DFT results

SrAl2HfO6 [R32]
functional: r²SCAN
ΔHf: -3.28 eV per atom

AlIn₂N₃ [Immm, #71], on the lattice of Sc2AlN3
functional: PBEsol
shear sound speed (polycrystalline): 4.436 km/s
Debye temperature from elastic constants: 675.7 K

CuRh2Se4 [Fd-3m], at 20 GPa
functional: PBEsol
atomic volume: 16.7 Å3/atom

WTaN₂ [Pmm2, #25], +3% biaxial strain in the (010) plane
functional: r²SCAN
atomic volume: 11.0 Å3/atom

Pb₂GeSn [R3m, #160]
functional: PBE
electronic DOS in a window of about ±0.2 eV centered on the Fermi energy: 0.269 states/eV per atom
Fermi velocity averaged over the Fermi surface: 5.999 10⁵ m/s
shear modulus (VRH average): 11.28 GPa
Hill Young's modulus EH: 30.39 GPa
elastic stiffness coefficient c11: 47.19 GPa
elastic stiffness coefficient c12: 24.71 GPa

SnGe9Si2 [P3m1], +1.2% biaxial strain in the (0001) plane
functional: GFN1-xTB (tight binding)
atomic volume: 24.9 Å3/atom

B1 ScN
functional: rev-vdW-DF2
atomic volume: 11.3 Å3/atom
lab value: volume = 10.94 Å³/atom (diffraction)

In₂O₃ [R-3c, #167], at 15 GPa
functional: LDA
atomic volume: 11.7 Å3/atom
lab value: In2O3 (R-3c) at ambient pressure: volume = 12.61 Å³/atom (diffraction)